Computed values

[DFT (r2SCAN)] FeIr3Ga2 (space group #123), +2% biaxial strain in the (110) plane, other dimensions held: net magnetic moment = 0.73 μB/atom
[BEEF-vdW] Co4PdNi (space group Cm): net magnetic moment = 1.28 μB/atom
[vdW-DF-cx] Ti3Ru (space group #225): net magnetic moment = 0.36 μB/atom
[MS-B86bl] Ta2Mn3Al (space group #65): net magnetic moment = 0.32 μB/atom
[DFT (PBEsol)] rhombohedral LaCrO3: net magnetic moment = 0.00 μB/atom
[r2SCAN+D3(BJ)] CuAgIrBr6 (space group R3), -2.4% biaxial strain in the (0001) plane: net magnetic moment = 0.11 μB/atom
[AM05] V3Zn (space group #221): net magnetic moment = 0.09 μB/atom
[DFT (r2SCAN)] Fe3Se4 (space group #227) (remark: not the ground state): net magnetic moment = 1.41 μB/atom; vs experiment: Fe3Se4 (C2/m): saturation moment per atom 0.1286 μB (powder, experimental value quoted from Lambert-Andron 1969)
[DFT (PBEsol)] Y2FeC (space group #71), spins ferromagnetic: net magnetic moment = 0.20 μB/atom
[DFT (PBEsol)] TiNb2Mn3 (space group P4/mmm), +1.2% uniaxial strain along [001]: net magnetic moment = 0.00 μB/atom
[DFT (PBEsol)] MnPt (space group Pmma): net magnetic moment = 0.00 μB/atom
[DFT (r2SCAN)] monoclinic perovskite BiMnO3 (space group #15), spins alternating (100) planes: net magnetic moment = 0.20 μB/atom; vs experiment: BiMnO3 (monoclinic distorted perovskite, C2/c): saturation moment per atom 0.72 μB (ceramic, 5 K, magnetometry)